DFT results

Calculations on ordered Hg0.5Zn0.5Se (P3m1) with HSE06 yield a calculated band gap of 0.82 eV.

Calculations on high quartz (SiO2) (ε_biax = +3% in the (10-10) plane, all other strains zero) with GLLB-SC yield a calculated band gap of 9.17 eV. Measurements on unstrained SiO2 (quartz, P3121) find a band gap of 9.0 eV (approximate).

Calculations on Nb3TaC4 (R-3m) with PBEsol yield a calculated band gap of 0.00 eV.

With B3LYP, we obtain for YN (P63/mmc) (initial structure: wurtzite) a calculated band gap of 2.19 eV. As measured, YN (Fm-3m) has a band gap of 1.5 eV.

Calculations on MgZn5Se6 (Pmm2) with PBE+D2 yield a calculated band gap of 1.50 eV.

With LDA, we obtain for Ru7Co (Pmmm) a calculated band gap of 0.00 eV.

With HSE06@PBE, we obtain for thortveitite-type Cd2As2O7 (C2/m) ((001) in-plane biaxial strain of +0.75%) a calculated band gap of 3.20 eV.

Calculations on CoCu (Cmmm) (at 6 GPa) with PBE yield a calculated band gap of 0.00 eV.

Calculations on MoCrN (P4/nmm) with rSCAN yield a calculated band gap of 0.00 eV.

With PBEsol, we obtain for Au4CuIn2Sn (Pmm2) (under 12 GPa) a calculated band gap of 0.00 eV.

With PBEsol, we obtain for LiAlSe2 (Pna21) a calculated band gap of 3.05 eV. Experimentally, it has a band gap of 3.6 eV (powder, optical band gap).

With RPBE, we obtain for Y4AsO4Cl (C2/m) a calculated band gap of 0.53 eV.

With PBEsol, we obtain for a sheet of W3MoS8 (+2% uniaxial strain in its plane, at right angles to a shortest lattice vector, other dimensions held) a calculated band gap of 1.73 eV.

Calculations on ordered Ga0.5Al1.5O3 (R-3) with r2SCAN yield a calculated band gap of 5.44 eV. Experiment gives Ga0.5Al1.5O3 (alloy, R-3c) a band gap of 7.88 eV (film, XPS energy-loss onset).

Calculations on zinc-blende GaN (F-43m) ((001) in-plane biaxial strain of +1%) with r2SCAN yield a calculated band gap of 2.04 eV. Measurements on unstrained GaN (zincblende, F-43m) find a band gap of 3.3 eV (0 K).

With HSEsol, we obtain for ordered Mg0.2Zn0.8O (I-4m2) a calculated band gap of 2.68 eV. Experiment gives Mg0.2Zn0.8O (alloy, wurtzite, P63mc) an optical gap of 3.75 eV (film, 300 K, nominal composition, Mg fraction 0.1725 by EDX, Tauc plot of absorption).

Calculations on CuI (P4/nmm) (+2% uniaxial strain along [110]) with GW (G0W0@PBE) yield a calculated band gap of 2.27 eV. In the lab, unstrained CuI (sphalerite, F-43m) shows a band gap of 3.06 eV (298 K).

With LDA, we obtain for SrLa (P-6m2) a calculated band gap of 0.00 eV.

With LDA, we obtain for NaBa3BiO6 (R-3c) (+2% uniaxial strain along [1-100], other dimensions held) a calculated band gap of 1.97 eV.

Calculations on MnFeGe4 (I422) ((100) in-plane biaxial strain of +2%) with PBE yield a calculated band gap of 0.00 eV.

With PBEsol, we obtain for Ga3AlAs3Sb (Pmm2) a calculated band gap of 0.31 eV.

Calculations on Ti2PtCu (P4mm) with SCAN yield a calculated band gap of 0.00 eV.

With HSE06@PBE, we obtain for a 2D sheet of BiInSTe2 a calculated band gap of 1.06 eV.

Calculations on Bi2FeAlO6 (R3) with PBE (remark: not the ground state) yield a calculated band gap of 0.98 eV.

Calculations on a 2D sheet of SnPtSe4 (ΔL/L_0 = +2.4% along the in-plane direction orthogonal to a shortest lattice vector, other dimensions clamped) with PBE0@PBE yield a calculated band gap of 2.11 eV.

Calculations on cubic SrTiO3 (Pm-3m) with GW (G0W0@PBE) yield a calculated band gap of 3.20 eV. Measurements on SrTiO3 (Pm-3m) find a band gap of 3.2 eV (cubic perovskite).

With r2SCAN+rVV10, we obtain for MoCrO6 (Pm) a calculated band gap of 2.26 eV.

With PBEsol+D3(BJ), we obtain for Be3ZnS2Te2 (R3m) a calculated band gap of 1.42 eV.

Calculations on marcasite-type RuAs2 with MS2 yield a calculated band gap of 0.55 eV. Experiment gives it an optical gap of 0.8 eV (300 K, direct, approximate).

Calculations on BiGa4AlN6 (P3m1) with r2SCAN yield a calculated band gap of 0.00 eV.

With r2SCAN, we obtain for Mo3Si5C8 (P3m1) a calculated band gap of 0.00 eV.

Calculations on MnCoNi6 (C2/m) with LDA yield a calculated band gap of 0.00 eV.